Simulation summary

Task: estimate the DFT (PBEsol) result for Pb2TiSnO6 in Pmm2, #25.
Answer: cell volume per atom 13.1 Å^3/atom

Task: estimate the DFT (PBE) result for KLaZr2O6 in Pmm2, #25.
Answer: computed minimum vertical band gap 3.572 eV

Q: What does PET-OMat-S (machine-learned potential) give for Pb3Si3CGe5 in P3m1, #156?
A: The lowest optical phonon frequency at Γ (imaginary shown as negative) is 22.90 cm^-1.

Q: What does PBE+U give for Ba2FeAs2O8 in C2/m?
A: The largest atomic spin magnetic moment is 3.750 Bohr magnetons.

Task: estimate the DFT (PBEsol) result for zinc tin diphosphide in Aem2, #39.
Answer: computed band gap 0.55 eV
When ZnSnP2 (chalcopyrite, I-42d) is measured, the band gap is 1.45 eV.

Task: estimate the HSE06@PBE result for GaAl2N3 in Cm, #8.
Answer: computed band gap 4.71 eV
Measurements on GaAl2N3 (alloy, P63mc) find a band gap of 4.87 eV (film, optical transmittance and reflectance).

Task: estimate the DFT (PBEsol) result for M-yttrium orthotantalate in C2/c, #15.
Answer: total-energy difference E − E_P2/c 5.85 meV/atom

Task: estimate the DFT (PBEsol) result for NaAlH4 in P42/nmc (remark: doubtful).
Answer: length of lattice vector a 4.976 Å